formula; space group; case; method; theoretical band gap E_g [eV]; experiment
tetragonal zircon BiVO4; I41/amd; at 6 GPa; HSE06 hybrid DFT; 3.38; -
CdIn₂; Fm3̄m; on the lattice of AuIn2; r2SCAN meta-GGA; 0.00; -
rock-salt CsCl; Fm-3m; +1% uniaxial strain along [111]; HSE06@PBE; 6.28; unstrained CsCl (Pm-3m): band gap = 8.3 eV
ordered InSe₀.₇₅S₀.₂₅; P3m1; -1.2% biaxial strain in the (0001) plane; PBE0@PBE; 1.91; -
Be₂Cd₂SeTe₃; R3m; -; SCAN; 1.22; -
ordered Sn₀.₂₅Ge₀.₇₅S; Cm; -; GGA-PBE; 0.26; Sn0.25Ge0.75S (Pnma): band gap = 1.4 eV (nanostructure, diffuse reflectance)
Pb₂TiSnO₆; P4/mmm; -; HSE03; 2.82; -
ZrO2; P42/nmc; -; GGA-PBE; 4.02; band gap = 5.78 eV (tetragonal, direct)
HfMn₆Sn₆; P6/mmm; +1.5% uniaxial strain along [0001]; r2SCAN meta-GGA; 0.00; -
CaAl2Si2-type BaMg₂As₂; -; -; GGA-PBEsol; 1.06; -
CuF2; P42/mnm; +1.2% biaxial strain in the (001) plane; GGA-PBEsol; 0.00; -
anti-CdCl2-type Cs2O; R-3m; -3.6% biaxial strain in the (0001) plane; WC; 1.15; unstrained Cs2O (R-3m): band gap = 2.0 eV